We ran HSE on RuAl3 in No. 136 and found that its calculated widest DOS gap near the Fermi level EF is 0.518 eV and its calculated occupied-unoccupied gap is 0.518 eV.
We ran HSE on the point defect Bi(Ge) in Ta2GeO6 in No. 9 (1 in 4) and found that its calculated widest DOS gap near the Fermi level EF is 3.239 eV and its calculated occupied-unoccupied gap is 0.000 eV.
When Cd5ZnS3Se3 in R3 is calculated with HSE, the calculated widest DOS gap near the Fermi level EF is 1.762 eV and the calculated occupied-unoccupied gap is 1.762 eV.
We ran r²SCAN on a neutral Ge vacancy in Cu2MnGeS4 in Pmn21 (32-atom cell) and found that its calculated widest DOS gap near the Fermi level EF is 0.424 eV and its calculated occupied-unoccupied gap is 0.000 eV. Experimentally, undoped Cu2MnGeS4 (Pmn21) has a band gap of 1.9 eV.
When wolframite-type MgMoO4 in No. 13 is calculated with M05, the calculated widest DOS gap near the Fermi level EF is 5.072 eV and the calculated occupied-unoccupied gap is 5.072 eV. In experiments on MgMoO4 (C2/m), the optical gap is 4.97 eV (the energy at which the edge's Urbach tails converge, from 100 to 500 K, by optical absorption, on a single crystal).
When SrBi2O6 in No. 162 is calculated with GW (G₀W₀@r2SCAN), the calculated widest DOS gap near the Fermi level EF is 3.144 eV and the calculated occupied-unoccupied gap is 3.144 eV. Measurements on it find an optical gap of 2.0 eV (diffuse reflectance).
When the neutral point defect V(Ca) in Rb2SrCaAs2 in No. 115 (24-atom cell) is calculated with HSE, the calculated widest DOS gap near the Fermi level EF is 0.888 eV, the calculated occupied-unoccupied gap is 0.000 eV, the cell spin magnetic moment is 2 μB and the largest atomic spin magnetic moment is 0.198 μB.
We ran r²SCAN on the point defect La(Bi) in Cs2LiBiCl6 in No. 225 (1 in 4) and found that its calculated widest DOS gap near the Fermi level EF is 4.045 eV and its calculated occupied-unoccupied gap is 4.045 eV.